Computed values

Calculations on Hf₂SSe₃ in P3m1, no. 156 (+1% equibiaxial strain in (0001)) with LDA yield a computed band-gap energy of 0.32 eV. In the lab, unstrained Hf2SSe3 (alloy, P-3m1) shows a band gap of 1.35 eV (300 K, optical absorption edge).
With GW (G₀W₀@PBE), we obtain for Sn₃HfO₈ in P-42m, no. 111 (P = 6 GPa) a computed band-gap energy of 3.24 eV.
Calculations on AlGaIn₂P₄ in Cm, no. 8 (-3% equibiaxial strain in (001)) with r2SCAN+D3(BJ)-ATM yield a computed band-gap energy of 1.53 eV. In experiments on unstrained Al0.25Ga0.25In0.5P (alloy, F-43m), the band gap is 2.25 eV (disordered alloy, at direct-indirect crossover composition).
With PBE0, we obtain for inverse Heusler AlCoMn₂ (+1.6% equibiaxial strain in (001)) (remark: doubtful: the step to a band edge, which was taken from another method's bands, may not hold here) a computed band-gap energy of 0.39 eV.
With HSE06, we obtain for MoWS₂Te₂ in P-6m2, no. 187 (P = 4 GPa) (remark: doubtful: the step to a band edge, which was taken from another method's bands, may not hold here) a computed band-gap energy of 0.28 eV.
With HSE06, we obtain for ZnMgSe₂ in P3m1, no. 156 (+2.4% equibiaxial strain in (0001)) a computed band-gap energy of 2.37 eV.
With HSE06@PBE, we obtain for a sheet of LaOBiS2 (+1% biaxial strain in its plane) a computed band-gap energy of 1.34 eV.
Calculations on WNbO4 in Cmmm (-0.5% uniaxial strain along [010]) with LDA yield a computed band-gap energy of 0.00 eV.
Calculations on LuLaO₃ in P3m1, no. 156 (+2.25% shear, axes [0001] and [1-100]) with HSE06@PBE yield a computed band-gap energy of 6.06 eV. In experiments on LuLaO3 (Pnma), the optical gap is 5.6 eV (at an unstated temperature, on a single crystal).
With HSE06@PBE, we obtain for BAlAsBi in R3m, no. 160 a computed band-gap energy of 0.89 eV.
Calculations on SnVTe₄ in P3m1, no. 156 (spin-polarized, FM) with PBE+D3(BJ) yield a computed band-gap energy of 0.00 eV.
With HSE06, we obtain for 2H-NbLiS₂ in P6₃/mmc, no. 194 (-1.2% [11-20] uniaxial strain) a computed band-gap energy of 1.17 eV.
With mBJ, we obtain for AlInO₃ in R-3c, no. 167 (fixed YAlO₃ cell) a computed band-gap energy of 3.67 eV.
With GW (G₀W₀@PBEsol), we obtain for A-type Y₂O₃ in P-3m1, no. 164 (+1% equibiaxial strain in (11-20)) a computed band-gap energy of 5.91 eV. Measurements on unstrained Y2O3 (bixbyite, Ia-3) find a band gap of 5.5 eV.
With PBEsol, we obtain for V₂CaBaO₆ in P4/mmm, no. 123 a computed band-gap energy of 0.00 eV.
With PBE, we obtain for Sn₂InCsO₆ in P4/mmm, no. 123 a computed band-gap energy of 0.00 eV.